DFT results

Sb2Te2Se (P21/m) | r2SCAN+rVV10 | mean atomic volume 32 Å³/atom; vs observed: Sb2Te2Se (R-3m): volume = 30.32 Å³/atom (302 K, diffraction)
Ba3Si4B4O17 (P1, triclinic), compare: mixture | BEEF-vdW | DFT formation energy E_form (BEEF-vdW) -2.796 eV atom⁻¹ | BEEF-vdW ensemble standard deviation of the formation energy 0.230 eV atom⁻¹ | uncertainty in the energy above the competing-phase mixture 3 meV atom⁻¹ | ensemble probability of stability against decomposition into its competing phases 0.0 %
LuAuSe2 (P21/c, monoclinic) | HSE06 | calculated Eg^dir 2.30 eV
sodium lanthanum oxide (I41/amd, tetragonal) | r2SCAN | calculated Eg^dir 3.74 eV
TlFeO2 (I-4, tetragonal) | r2SCAN+U | magnetic moment 0.1 μB per atom
Ba(NH2)2 (I41/amd) | r2SCAN | magnetic moment 0.0 μB per atom
LiMgH2(BH4) (C2, monoclinic) | r2SCAN | magnetic moment 0.0 μB per atom
SiF4 (I-42m) | rev-vdW-DF2 | formation energy per atom -3.2 eV atom⁻¹
KDy(CO3)2 (C2/c) | PBE0 | formation energy per atom -2.3 eV atom⁻¹
CoRh2Se4 (C2/m, monoclinic) | r2SCAN+rVV10 | maximum local moment m_max 2.16 μ_B | saturation magnetic polarisation Js 0.00 T | abs((N_↑ − N_↓)/(N_↑ + N_↓)) at EF 0.0 % | E(lowest non-FM order) − E(FM) -92 meV per magnetic atom
FePtAu (P4mm) | r2SCAN | density ρ 16.36 g cm⁻³ | ΔE vs. competing phases 62 meV atom⁻¹ | cohesive energy per atom 4.75 eV atom⁻¹ | DOS at EF 0.51 per eV per atom
KFeNiAs2 (I-4m2, tetragonal) | r2SCAN | calculated electronic band gap 0.0 eV
Cs3Tl3Cr2Te6 (P-62m, hexagonal) | r2SCAN | magnetic moment 0.0 μB per atom
SmRh3B (Pm-3m) | r2SCAN | mean atomic volume 15 Å³/atom; vs observed: volume = 14.76 Å³/atom (diffraction)
rhombohedral cesium lead fluoride | r2SCAN | density ρ 5.98 g cm⁻³ | ΔE vs. competing phases -15 meV atom⁻¹ | cohesive energy per atom 3.93 eV atom⁻¹; vs observed: CsPbF3 (Pm-3m): density = 6 g/cm³
Sc3B5C (P-62m) | r2SCAN+rVV10 | magnetic moment 0.0 μB per atom
Zr3Bi (Pm-3m, cubic) | PBE | density ρ 8.67 g cm⁻³ | ΔE vs. competing phases 55 meV atom⁻¹ | cohesive energy per atom 5.48 eV atom⁻¹ | DOS at EF 1.60 per eV per atom
LaYNi2O6 (R3, rhombohedral) | r2SCAN+U | calculated electronic band gap 0.1 eV
6R-PbI2 (R-3m) | HSE06 | calculated Eg^dir 2.95 eV; vs observed: PbI2 (hexagonal, P-3m1): band gap = 2.32 eV (298 K)
Li2CrF4 (P4/mcc, tetragonal) | r2SCAN+U | mean atomic volume 14 Å³/atom
RaPbCl6 (R-3, rhombohedral) | r2SCAN+rVV10 | mean atomic volume 27 Å³/atom
LaIrPb (P-62m, hexagonal) | r2SCAN | formation energy per atom -0.7 eV atom⁻¹
AgRuF6 (P42/mcm, tetragonal) | r2SCAN+rVV10 (remark: the magnetic order is undecided) | maximum local moment m_max 1.60 μ_B | saturation magnetic polarisation Js 0.00 T | E(lowest non-FM order) − E(FM) 0.0 meV per magnetic atom
ScFe2Co3 (P6/mmm, hexagonal) | r2SCAN | magnetic moment 1.6 μB per atom